Calculations on the (0 1 0) facet of orthorhombic Hf₃ZrCN (Amm2) (15.1 Å slab) with DFT-PBE yield a work function φ of 2.77 eV.
With PBE+D3(BJ), we obtain for a two-dimensional crystal of tetragonal anhydrous lithium hydroxide (P4/nmm) (1L) a computed direct gap Eg,dir of 3.944 eV.
Calculations on SiO2 (Pna21) with SevenNet-l3i5+D3(BJ) (machine-learned potential) yield an atomic volume of 14.5 A^3/atom. Experiment gives SiO2 (P3121) a volume of 12.56 Å³/atom (diffraction).
With DFT (LDA), we obtain for cubic CsRbNaScF₆ (F4̄3m) (remark: doubtful) a hole effective mass mh* harmonically averaged over directions of 4.125 m_e and a highest Γ-point phonon frequency of the simulation cell of 520.4 cm⁻¹.
With DFT-PBE, we obtain for a neutral Pt antisite on the Se site (site 1 of 5) in a sheet of Pt₄SSe₇ (24-atom supercell) a geometric thickness (center to center of the outermost atoms) of 2.726 Å, an average outward movement of the atoms coordinating the defect site of 0.004 Å and a maximum host-atom displacement Δr_max of 0.029 Å.
Calculations on rhombohedral AgHf₂N₃ (R3̄m) with DFT-PBEsol yield an atomic volume of 13.4 A^3/atom.
Calculations on the (0 0 1) facet of NaCl-type rubidium bromide (13.6 Å slab) with DFT-PBE yield an EA of 1.65 eV.
With DFT (r2SCAN), we obtain for orthorhombic VMnB₂ (Amm2) a density of states within about 0.2 eV of the Fermi energy of 0.352 states/eV per atom, a ⟨vF⟩ of 3.167 10⁵ m/s, a spin polarization near EF of 25.49 % and a maximum local spin moment of 2.404 μB.
With DFT-PBE, we obtain for the (1 1 0) facet of tetragonal germanium(IV) selenide (I4̄2d) (6.4 Å slab) an average nearest-neighbor distance ⟨dNN⟩ of 2.318 Å, a vertical distance between the film's topmost and bottommost nuclei of 6.790 Å and a shortest interatomic distance of 2.218 Å.
With DFT-PBEsol, we obtain for Al on a lattice site in cubic cobalt metal (Fm3̄m) (sublattice concentration 1/27) a density of states within about 0.4 eV of the Fermi energy of 1.111 states/eV per atom, a spin polarization near EF of -59.11 %, a net spin magnetisation per cell of 40.75 μB and a maximum local spin moment of 1.637 μB.
With rVV10, we obtain for Ge-site In (site 1 of 2) in trigonal ScGe₂SbTe₅ (P3m1) (sublattice concentration 1/8) a computed max. energy gap near EF of 0.382 eV and a computed energy separation between the highest filled and lowest empty states of 0.000 eV.
With DFT-PBEsol, we obtain for the (0 0 1) facet of rock-salt scandium(III) nitride (8.9 Å slab) a work function φ of 3.55 eV.